{"formula": "WMg3S6", "sg": "Fm-3m, No. 225", "xc": "revPBE", "remark": "doubtful: it includes the strain energy of another functional's geometry", "enthalpy of formation [eV/atom]": -0.25}
{"formula": "L12 AuCu3", "expt.": "formation enthalpy -26.8 kJ/mol, or -0.0694 eV/atom (L12)", "xc": "GGA-PBEsol", "enthalpy of formation [eV/atom]": -0.05}
{"formula": "Co2PtMn3Sb3", "sg": "P3m1, No. 156", "xc": "GGA-PBE", "remark": "doubtful: it includes the strain energy of another functional's geometry", "enthalpy of formation [eV/atom]": -0.15}
{"formula": "TlGaS2 (thallium thiogallate)", "sg": "I4/mcm, No. 140", "xc": "GGA-PBEsol", "enthalpy of formation [eV/atom]": -0.60}
{"formula": "vanadium aluminium carbide MAX phase", "expt.": "formation enthalpy -188.3 kJ/mol (298 K, from measured equilibrium temperature)", "xc": "r²SCAN", "enthalpy of formation [eV/atom]": -0.62}
{"formula": "Ni2PtCoFe4", "sg": "P4/mmm, No. 123", "xc": "r²SCAN", "enthalpy of formation [eV/atom]": -0.14}
{"formula": "half-Heusler yttrium platinum antimonide", "xc": "GGA-PBE", "enthalpy of formation [eV/atom]": -1.22}
{"formula": "MnMgSe2", "sg": "Cm, No. 8", "xc": "PET-OMat-S (machine-learned potential)", "enthalpy of formation [eV/atom]": -0.83}
{"formula": "La2ScAlO6", "sg": "P4/mmm", "xc": "GGA-PBE", "remark": "doubtful: it includes the strain energy of another functional's geometry", "enthalpy of formation [eV/atom]": -3.30}
{"formula": "Al2In2ScN5", "sg": "R3m, No. 160", "xc": "optB88-vdW", "remark": "doubtful: it includes the strain energy of another functional's geometry", "enthalpy of formation [eV/atom]": -0.94}
{"formula": "SrPd", "sg": "Cmcm", "xc": "PET-MAD-S 1.6 (machine-learned potential)", "enthalpy of formation [eV/atom]": -0.62}
{"formula": "Hf2BaSrO6", "sg": "P4/mmm, No. 123", "xc": "MACE-MPA-0+D3(BJ) (machine-learned potential)", "enthalpy of formation [eV/atom]": -3.62}
{"formula": "delafossite copper(I) gallium oxide", "xc": "WC", "enthalpy of formation [eV/atom]": -1.38}
{"formula": "In2GaAlSe6", "sg": "P-6m2", "xc": "LDA", "enthalpy of formation [eV/atom]": -0.46}
{"formula": "Al2CoTi", "sg": "P4/mmm, No. 123", "xc": "PW91", "remark": "doubtful: it includes the strain energy of another functional's geometry", "enthalpy of formation [eV/atom]": -0.48}
{"formula": "ScPb2NbO6", "sg": "Pmm2", "xc": "WC", "remark": "doubtful: it includes the strain energy of another functional's geometry", "enthalpy of formation [eV/atom]": -2.41}
{"formula": "InY3Al2N6", "sg": "P3m1", "xc": "PET-MAD-S 1.6 (machine-learned potential)", "enthalpy of formation [eV/atom]": -1.26}
{"formula": "BaSrV2O6", "sg": "P-6m2", "xc": "GGA-PBE", "enthalpy of formation [eV/atom]": -2.61}
{"formula": "Ni2Pd2GeSi3", "sg": "Pm, No. 6", "xc": "GGA-PBEsol", "enthalpy of formation [eV/atom]": -0.52}
{"formula": "TaNbMo2P4", "sg": "Pmm2", "xc": "MACE-MPA-0 (machine-learned potential)", "enthalpy of formation [eV/atom]": -0.78}
{"formula": "Zn2Cd2S3Se", "sg": "P3m1, No. 156", "xc": "rev-vdW-DF2", "enthalpy of formation [eV/atom]": -0.75}
{"formula": "WRuIrCo", "sg": "Pmmm", "xc": "MACE-MPA-0 (machine-learned potential)", "enthalpy of formation [eV/atom]": -0.13}
{"formula": "InGaSb2", "sg": "F-43m", "xc": "GGA-PBE", "remark": "doubtful: it includes the strain energy of another functional's geometry", "enthalpy of formation [eV/atom]": -0.11}
{"formula": "Sc3BiO6", "sg": "R3, No. 146", "xc": "GGA-PBE", "enthalpy of formation [eV/atom]": -2.90}
{"formula": "NiSi2", "sg": "Fm-3m", "expt.": "formation enthalpy -94.2 kJ/mol (298 K)", "xc": "r²SCAN", "enthalpy of formation [eV/atom]": -0.34}
{"formula": "Ga2In2SSe3", "sg": "P3m1, No. 156", "xc": "GGA-PBEsol", "remark": "doubtful: it includes the strain energy of another functional's geometry", "enthalpy of formation [eV/atom]": -0.50}
{"formula": "AlBi3O6", "sg": "R3, No. 146", "xc": "MACE-MPA-0 (machine-learned potential)", "enthalpy of formation [eV/atom]": -1.71}
{"formula": "CoPtNi2", "sg": "R-3m", "xc": "LDA", "remark": "doubtful: it includes the strain energy of another functional's geometry", "enthalpy of formation [eV/atom]": 0.05}
{"formula": "MoZrCN", "sg": "P3m1, No. 156", "xc": "GGA-PBE", "remark": "doubtful: it includes the strain energy of another functional's geometry", "enthalpy of formation [eV/atom]": -0.68}
{"formula": "Pb4Pt4YLa", "sg": "P4mm, No. 99", "xc": "r²SCAN", "remark": "doubtful: it includes the strain energy of another functional's geometry", "enthalpy of formation [eV/atom]": -0.58}
{"formula": "V3LuSr2O8", "sg": "P4mm, No. 99", "xc": "PBE+U", "enthalpy of formation [eV/atom]": -2.95}
{"formula": "NbW3Se8", "sg": "Pmm2", "xc": "r²SCAN", "remark": "doubtful: it includes the strain energy of another functional's geometry", "enthalpy of formation [eV/atom]": -0.66}